First-principles data

Formula; Space group; System; Method; Result; experiment
Fe1 Ir2 U1; P4/mmm; neutral V_Fe; r2SCAN meta-GGA; change of the net moment by a vacancy -2.32 μB; -
Ag16 Cd7 S32 Si8 Sn1; Cm; -; HSEsol; "theoretical band gap with spin-orbit coupling 2.04 eV; density 4.62 g/cm³; energy above competing phases 8 meV/atom"; -
K1 O6 Sb1 W1; Ima2; -; HSE06 hybrid DFT; theoretical band gap 4.4 eV; -
LaMgNi2Pb2; P-3m1; -; r2SCAN meta-GGA; formation energy -0.3 eV per atom; -
Cu4 Pd1; P42/m; -; r2SCAN meta-GGA; formation energy -0.1 eV per atom; -
As8 O32 Pb1 Sr3 Zr4; C2; -; DFT (PBEsol); bulk modulus 46 GPa; -
Mg4In; I4/m; -; r2SCAN meta-GGA; "shear modulus 21 GPa; Young's modulus 55 GPa"; -
Fe1 La28 Pd11; Cm; -; r2SCAN meta-GGA; bulk modulus 40 GPa; -
Ge1 N1 Na1; P63mc; -; r2SCAN meta-GGA; "shear modulus 55 GPa; Young's modulus 134 GPa"; -
MgNi4As2; P42/mnm; (211) surface; RPBE; "adsorption energy of H by RPBE -0.46 eV; adsorption energy of N by RPBE 0.43 eV; adsorption energy of H less that of N by RPBE -0.88 eV"; -
SrTi7Ta8C16; P-1; (01-3) surface; r2SCAN meta-GGA; surface energy 1.3 J/m²; -
Bi1 Na1 O2; C2/c; -; HSE06 hybrid DFT; theoretical band gap 2.2 eV; -
Mn1 O6 Sn2; P42/mnm; -; r²SCAN+U; capacity on filling it with Li 68 mAh/g; -
Nb2 O15 Sr4 Ti3 (01-12); R-3m; -; r2SCAN meta-GGA; ionization energy 5.8 eV; -
Au1 O2 Tl1 (11-23); R-3m; -; r2SCAN meta-GGA; surface energy 0.7 J/m²; -
As3 In5 S3 (100); Pmm2; -; r²SCAN+rVV10; surface energy 0.6 J/m²; -
Ba3 Sn2; P43212; -; evGW0; theoretical band gap 0.8 eV; -
Cu3 S3 Sb1; P212121; -; HSE06 hybrid DFT; "theoretical least direct gap 2.12 eV; theoretical band gap with spin-orbit coupling 2.02 eV; density 4.86 g/cm³; energy above competing phases -10 meV/atom"; "Cu3 S3 Sb1 (I-43m): band gap 1.0 eV (approximate); Cu3 S3 Sb1 (phase not stated): band gap 1.83 eV (approximate value); Cu3 S3 Sb1 (skinnerite, P21/c): density 5.1 g/cm³ (calculated from X-ray cell)"
RbAgS3; C2/c; -; r2SCAN meta-GGA; formation energy -0.5 eV per atom; -
NbSe2Br2; P-1; -; r²SCAN+rVV10; volume 26 Å³ per atom; volume 26.08 Å³/atom (diffraction)
orthorhombic calcium metatantalate; -; -; r2SCAN meta-GGA; formation energy -3.3 eV per atom; -
magnesium orthovanadate (Mg3V2O8); Cmce; -; HSE06 hybrid DFT; magnetic moment 0.0 μB per atom; -
ordered LiIn0.5Al0.5Te2; I-4; -; HSE06+D3; theoretical band gap 2.5 eV; -
In2 P4 Sn1 Zn1 (102); I-42m; -; r2SCAN meta-GGA; ionization energy 5.4 eV; -